Computed values

BiCdO2I (space group I4mm, tetragonal) was studied in r²SCAN+D4, where its V/N equals 20.5 Å³/atom.

K8Nb8V6O39 (space group P-3m1, trigonal) was studied in r²SCAN+rVV10, where its V/N equals 14.7 Å³/atom.

RbCoO2 (space group Cmcm, orthorhombic) was studied in r²SCAN+rVV10, where its V/N equals 18.9 Å³/atom.

Mg5Ir2Pt (space group I4/mcm, tetragonal) was studied in r2SCAN meta-GGA, where its V/N equals 17.9 Å³/atom.

Within DFT (PBE), Cs6GaSb3 (space group P21/m) is found to have a V/N of 47.0 Å³/atom. Experimentally, it has a volume of 44.01 Å³/atom (diffraction).

SrGeF6 (space group Pna21, orthorhombic) was studied in r2SCAN meta-GGA, where its V/N equals 14.0 Å³/atom.

Within r²SCAN+rVV10, Na2Be(CO3)2 (space group P-1, triclinic) is found to have a V/N of 10.8 Å³/atom.

LaPdSb (space group P63/mmc, hexagonal) was studied in r2SCAN meta-GGA, where its V/N equals 25.6 Å³/atom.

Within r2SCAN meta-GGA, NpRh2Sn (space group Fm-3m) is found to have a V/N of 18.7 Å³/atom.

Within r2SCAN meta-GGA, TiVGaC (space group P-3m1, trigonal) is found to have a V/N of 12.7 Å³/atom.

Within r²SCAN+U, Sr7Fe2O10 (space group R-3m, rhombohedral) is found to have a V/N of 15.8 Å³/atom.

ZnGa2Se4 (space group Fd-3m) was studied in HSE06+D3, where its V/N equals 21.1 Å³/atom.

Within HSEsol, CaLuCuS3 (space group R3m) is found to have a V/N of 20.3 Å³/atom.

Within r2SCAN meta-GGA, CaRh2O4 (space group Pnma, orthorhombic) is found to have a V/N of 10.8 Å³/atom. Measurements on it find a volume of 10.48 Å³/atom (diffraction).

LiCrTe2 (space group Pnnm, orthorhombic) was studied in r2SCAN meta-GGA, where its V/N equals 22.7 Å³/atom.

Within r2SCAN meta-GGA, Li15Gd2Cu3 (space group P4/mmm, tetragonal) is found to have a V/N of 20.1 Å³/atom.

GeCl (space group P-3m1, trigonal) was studied in r²SCAN+rVV10, where its V/N equals 27.9 Å³/atom.

AuGa (space group Pnma) was studied in r2SCAN meta-GGA, where its V/N equals 17.7 Å³/atom. When AuGa (Pnma) is measured, the volume is 17.14 Å³/atom (diffraction).

Within r2SCAN meta-GGA, ordered In0.5Al1.5Te3 (space group Cm, monoclinic) is found to have a V/N of 38.7 Å³/atom.

Within r²SCAN+D4, ordered Au2Se0.5S0.5 (space group P-43m, cubic) is found to have a V/N of 26.1 Å³/atom.

Within r²SCAN+rVV10, CsScSe2 (space group C2/c, monoclinic) is found to have a V/N of 37.4 Å³/atom.

Ti2VB4C (space group P3m1, trigonal) was studied in r2SCAN meta-GGA, where its V/N equals 8.8 Å³/atom.

Within r2SCAN meta-GGA, orthorhombic SrCuO2 is found to have a V/N of 14.2 Å³/atom.

RbMoN2 (space group R-3m, rhombohedral) was studied in DFT (PBE), where its V/N equals 14.0 Å³/atom.